Calculated properties

Q: What does DFT (PBEsol) give for Ba2PbS3 (P-3m1, #164) (P3m1 order with 33% unlike pairs)?
A: The atomic volume is 29.8 A^3/atom.

Q: What does hybrid DFT (HSE06) give for BaAl2O4 (P6322)?
A: The atomic volume is 14.9 A^3/atom.
Experimentally, BaAl2O4 (P6322) has a volume of 14.82 Å³/atom (diffraction).

Task: estimate the DFT (r2SCAN) result for SrRh2SiGe (I4mm, #107).
Answer: atomic volume 18.6 A^3/atom

Task: estimate the DFT (PBEsol) result for Ca2ScFe3O8 (Cm) (remark: doubtful).
Answer: atomic volume 10.5 A^3/atom

Q: What does PET-OMat-S (machine-learned potential) give for GaAl5As6 (Pmm2) (at 1 GPa)?
A: The atomic volume is 23.2 A^3/atom.

Task: estimate the CHGNet 0.3.0 (machine-learned potential) result for AgAlGeO4 (I-4) (+2.4% biaxial strain in the (001) plane).
Answer: atomic volume 15.2 A^3/atom

Q: What does PET-OMat-S (machine-learned potential) give for AgRu (R-3m, #166)?
A: The atomic volume is 15.5 A^3/atom.

Task: estimate the DFT (r2SCAN) result for PdAl3Bi3 (I4mm, #107).
Answer: atomic volume 22.6 A^3/atom

Task: estimate the MEAM (force field) result for TiNi3 (P2_1/m, #11).
Answer: atomic volume 12.1 A^3/atom
In experiments on TiNi3 (P63/mmc), the volume is 11.67 Å³/atom (diffraction).

Task: estimate the PET-OMat-S (machine-learned potential) result for Ta2Mo8AlNi (P-1, #2).
Answer: atomic volume 15.8 A^3/atom

Q: What does DFT (PBEsol) give for SrPdIrAl5 (Imm2)?
A: The atomic volume is 18.6 A^3/atom.

Task: estimate the DFT (PBEsol) result for Ca2In (Pnma, #62) (+2% biaxial strain in the (001) plane).
Answer: atomic volume 31.7 A^3/atom
In experiments on unstrained Ca2In (Pnma), the volume is 32.53 Å³/atom (diffraction).

Task: estimate the PET-MAD-S 1.6 (machine-learned potential) result for Mo (Im-3m) (-0.75% biaxial strain in the (111) plane).
Answer: atomic volume 15.7 A^3/atom
Experiment gives unstrained Mo (Im-3m) a volume of 15.59 Å³/atom (diffraction).

Task: estimate the DFT (r2SCAN) result for WAlO4 (P2_1/c, #14).
Answer: atomic volume 10.1 A^3/atom
In the lab, WAlO4 (C2/m) shows a volume of 9.78 Å³/atom (diffraction).

Q: What does SevenNet-l3i5+D3(BJ) (machine-learned potential) give for InAsO4 (C222_1, #20)?
A: The atomic volume is 15.2 A^3/atom.

Q: What does rVV10 give for C18H10Cl2N2 (P2_1/c, #14)?
A: The atomic volume is 10.1 A^3/atom.
When it is measured, the volume is 10.05 Å³/atom (113 K, diffraction).

Task: estimate the hybrid DFT (HSE06) result for GaPbIO6 (P312, #149).
Answer: atomic volume 13.9 A^3/atom

Task: estimate the DFT (r2SCAN) result for ZrTi6Sn4 (R-3m).
Answer: atomic volume 19.3 A^3/atom

Task: estimate the DFT (PBEsol) result for In3AlGaP2As3 (Pm, #6) (-1.6% uniaxial strain along [001]).
Answer: atomic volume 24.7 A^3/atom

Q: What does EAM (force field) give for Ti4Mo3 (Cm)?
A: The atomic volume is 16.6 A^3/atom.

Task: estimate the DFT (r2SCAN) result for BaAl2PbO6 (P2_1/c, #14) (at 2.5 GPa).
Answer: atomic volume 13.8 A^3/atom

Q: What does DFT (PBEsol) give for NbV2Ge6 (C222, #21)?
A: The atomic volume is 14.9 A^3/atom.

Q: What does DFT (r2SCAN) give for Ti2Co2SiGe (Pmc2_1, #26) (Pmc21 order with 67% unlike pairs)?
A: The atomic volume is 13.2 A^3/atom.

Task: estimate the MACE-MPA-0 (machine-learned potential) result for ZrRuCoGa (P4_2/mmc, #131).
Answer: atomic volume 14.8 A^3/atom